DFT results

trigonal AlGa3P4 [No. 156] was studied in HSE, where its V/N equals 20 Å³ per atom. tetragonal CaCo2Si2 [No. 139] (under biaxial strain of -2.4% in the (001) plane) was studied in HSE, where its V/N equals 14 Å³ per atom. Within HSE, tetragonal Ir2ZnGe [No. 123] is found to have a V/N of 14 Å³ per atom. Within r²SCAN+D3(BJ)-ATM, GaTe [R-3m] is found to have a V/N of 31 Å³ per atom. In experiments on GaTe (C2/m), the volume is 29.94 Å³/atom (diffraction). Within HSE, tetragonal AgGa4AlS8 [No. 111] is found to have a V/N of 22 Å³ per atom. tetragonal CsMg4PAs2 [No. 123] (at a pressure of 1.5 GPa) was studied in HISS, where its V/N equals 25 Å³ per atom. trigonal Zr2Nb4C3 [No. 164] was studied in PET-OMAD-S (machine-learned potential), where its V/N equals 15 Å³ per atom. hexagonal BaMg3S4 [No. 194] was studied in GGA-PBEsol, where its V/N equals 20 Å³ per atom.